tetragonal Mg₂AgAlTe₄ (space group #121) by PBEsol => elastic constant C13 36.15 GPa, elastic constant C33 52.98 GPa, elastic constant C44 17.98 GPa, Poisson's ratio (Voigt–Reuss–Hill average) 0.353, longitudinal wave velocity of the polycrystalline aggregate 3.635 km s⁻¹, polycrystalline transverse sound velocity 1.732 km s⁻¹
BaYSe2F (space group P4/mmm) by PBEsol => elastic constant C13 17.20 GPa, elastic constant C33 158.6 GPa, elastic constant C44 19.45 GPa, Poisson's ratio (Voigt–Reuss–Hill average) 0.269, longitudinal wave velocity of the polycrystalline aggregate 4.536 km s⁻¹, polycrystalline transverse sound velocity 2.552 km s⁻¹
TaGeSe2 (space group P-6m2) by HSE06 => elastic constant C13 25.53 GPa, elastic constant C33 186.6 GPa, elastic constant C44 12.72 GPa, Poisson's ratio (Voigt–Reuss–Hill average) 0.298
tetragonal ScZr₂Al (space group #123) by r2SCAN => elastic constant C13 71.96 GPa, elastic constant C33 114.4 GPa, elastic constant C44 62.59 GPa, Poisson's ratio (Voigt–Reuss–Hill average) 0.319, longitudinal wave velocity of the polycrystalline aggregate 5.242 km s⁻¹, polycrystalline transverse sound velocity 2.704 km s⁻¹
hexagonal BaAuSn (space group #187) by PBEsol (remark: doubtful: it relaxed to a cell whose proportions differ from the given one's by over 8%) => elastic constant C13 36.85 GPa, elastic constant C33 31.82 GPa, elastic constant C44 24.61 GPa, Drude ħω_p (rms average over x, y and z) 3.468 eV, in-plane Drude plasma frequency 3.057 eV, Drude plasma frequency for light polarized along c 4.171 eV
rhombohedral LuZrPSe (space group #160) by PBEsol => elastic constant C13 81.80 GPa, elastic constant C33 186.3 GPa, elastic constant C44 82.76 GPa, Drude ħω_p (rms average over x, y and z) 2.284 eV, in-plane Drude plasma frequency 2.506 eV, Drude plasma frequency for light polarized along c 1.758 eV
tetragonal SrIn₂Se₄ (space group #97) by WC => elastic constant C13 17.21 GPa, elastic constant C33 87.79 GPa, elastic constant C44 16.91 GPa, Poisson's ratio (Voigt–Reuss–Hill average) 0.261, longitudinal wave velocity of the polycrystalline aggregate 3.244 km s⁻¹, polycrystalline transverse sound velocity 1.845 km s⁻¹
trigonal MgAg₂Te₂ (space group #164) by PBEsol => elastic constant C13 38.85 GPa, elastic constant C33 97.61 GPa, elastic constant C44 28.40 GPa, Poisson's ratio (Voigt–Reuss–Hill average) 0.332, longitudinal wave velocity of the polycrystalline aggregate 3.548 km s⁻¹, polycrystalline transverse sound velocity 1.781 km s⁻¹
tetragonal MgRh₂In (space group #123) by PBEsol => elastic constant C13 118.2 GPa, elastic constant C33 235.9 GPa, elastic constant C44 99.24 GPa, Drude ħω_p (rms average over x, y and z) 5.341 eV, in-plane Drude plasma frequency 5.325 eV, Drude plasma frequency for light polarized along c 5.374 eV
Sr2SI2 (space group P-3m1) by optB88-vdW => elastic constant C13 11.27 GPa, elastic constant C33 28.97 GPa, elastic constant C44 7.10 GPa, Poisson's ratio (Voigt–Reuss–Hill average) 0.277
ScInAl2N4 (space group R-3m) by SOGGA => elastic constant C13 97.48 GPa, elastic constant C33 493.9 GPa, elastic constant C44 136.5 GPa, Poisson's ratio (Voigt–Reuss–Hill average) 0.228, longitudinal wave velocity of the polycrystalline aggregate 8.757 km s⁻¹, polycrystalline transverse sound velocity 5.202 km s⁻¹
trigonal La₄Lu₂O₉ (space group #164) by PBEsol => elastic constant C13 93.14 GPa, elastic constant C33 149.9 GPa, elastic constant C44 69.31 GPa, Poisson's ratio (Voigt–Reuss–Hill average) 0.385, longitudinal wave velocity of the polycrystalline aggregate 4.757 km s⁻¹, polycrystalline transverse sound velocity 2.054 km s⁻¹
rhombohedral Hf₂BTe (space group #166) by PBEsol => elastic constant C13 79.39 GPa, elastic constant C33 242.3 GPa, elastic constant C44 92.72 GPa, Drude ħω_p (rms average over x, y and z) 4.217 eV, in-plane Drude plasma frequency 5.008 eV, Drude plasma frequency for light polarized along c 1.785 eV
tetragonal CuAgCl₂ (space group #115) by AM05 => elastic constant C13 44.13 GPa, elastic constant C33 58.66 GPa, elastic constant C44 7.20 GPa, Poisson's ratio (Voigt–Reuss–Hill average) 0.430, longitudinal wave velocity of the polycrystalline aggregate 3.382 km s⁻¹, polycrystalline transverse sound velocity 1.182 km s⁻¹
tetragonal Al₄NP₃ (space group #115) by SG4 => elastic constant C13 83.08 GPa, elastic constant C33 121.8 GPa, elastic constant C44 60.67 GPa, Poisson's ratio (Voigt–Reuss–Hill average) 0.296, empirically predicted hardness H_V 7.451 GPa, longitudinal wave velocity of the polycrystalline aggregate 8.094 km s⁻¹
rhombohedral AlLaAg₂ (space group #166) by HSE06 => elastic constant C13 55.25 GPa, elastic constant C33 59.07 GPa, elastic constant C44 32.40 GPa, Poisson's ratio (Voigt–Reuss–Hill average) 0.328, longitudinal wave velocity of the polycrystalline aggregate 3.742 km s⁻¹, polycrystalline transverse sound velocity 1.895 km s⁻¹
rhombohedral LuCoH₆ (space group #166) by PBEsol => elastic constant C13 48.47 GPa, elastic constant C33 155.3 GPa, elastic constant C44 47.73 GPa, Poisson's ratio (Voigt–Reuss–Hill average) 0.238, longitudinal wave velocity of the polycrystalline aggregate 4.851 km s⁻¹, polycrystalline transverse sound velocity 2.843 km s⁻¹
trigonal Ba₂ZnH₆ (space group #164) by PBEsol => elastic constant C13 20.42 GPa, elastic constant C33 78.85 GPa, elastic constant C44 31.45 GPa, Poisson's ratio (Voigt–Reuss–Hill average) 0.197, longitudinal wave velocity of the polycrystalline aggregate 4.286 km s⁻¹, polycrystalline transverse sound velocity 2.634 km s⁻¹
tetragonal InGaB₂N₄ (space group #121) by PBEsol => elastic constant C13 167.5 GPa, elastic constant C33 446.6 GPa, elastic constant C44 157.7 GPa, Poisson's ratio (Voigt–Reuss–Hill average) 0.255, empirically predicted hardness H_V 21.13 GPa, longitudinal wave velocity of the polycrystalline aggregate 8.453 km s⁻¹
tetragonal cadmium germanium arsenide (space group #115) by PBEsol => elastic constant C13 48.59 GPa, elastic constant C33 88.96 GPa, elastic constant C44 32.53 GPa, Poisson's ratio (Voigt–Reuss–Hill average) 0.334, longitudinal wave velocity of the polycrystalline aggregate 4.008 km s⁻¹, polycrystalline transverse sound velocity 2.000 km s⁻¹; vs expt.: CdGeAs2 (I-42d): Poisson's ratio = 0.315, longitudinal speed of sound = 3.78 km/s
NaAgAl2S4 (space group I-4) by PBEsol => elastic constant C13 50.45 GPa, elastic constant C33 56.83 GPa, elastic constant C44 23.25 GPa, Poisson's ratio (Voigt–Reuss–Hill average) 0.369, longitudinal wave velocity of the polycrystalline aggregate 5.097 km s⁻¹, polycrystalline transverse sound velocity 2.324 km s⁻¹
Sc2Co3Pt (space group R-3m) by PBEsol => elastic constant C13 108.8 GPa, elastic constant C33 250.3 GPa, elastic constant C44 81.31 GPa, maximum spin magnetic moment on a single atom 1.079 Bohr magnetons, Poisson's ratio (Voigt–Reuss–Hill average) 0.311, longitudinal wave velocity of the polycrystalline aggregate 5.387 km s⁻¹
tetragonal Zr₂CuSn (space group #123) by PBEsol => elastic constant C13 107.5 GPa, elastic constant C33 162.9 GPa, elastic constant C44 86.31 GPa, Drude ħω_p (rms average over x, y and z) 4.613 eV, in-plane Drude plasma frequency 4.912 eV, Drude plasma frequency for light polarized along c 3.948 eV
tetragonal germanium phosphide by r2SCAN => elastic constant C13 15.25 GPa, elastic constant C33 167.0 GPa, elastic constant C44 30.73 GPa, Poisson's ratio (Voigt–Reuss–Hill average) 0.222, longitudinal wave velocity of the polycrystalline aggregate 5.825 km s⁻¹, polycrystalline transverse sound velocity 3.484 km s⁻¹